Calculated properties

We ran r2SCAN+rVV10 on Mg3Sb2 [Ia-3] and found that its V/N is 29.2 Å3/atom. As measured, Mg3Sb2 (P-3m1) has a volume of 26.18 Å³/atom (diffraction).
When the Zr$_4$MnCu (211) surface [I422] is calculated with DFT-r2SCAN, the surface formation energy is 1.65 J/m^2.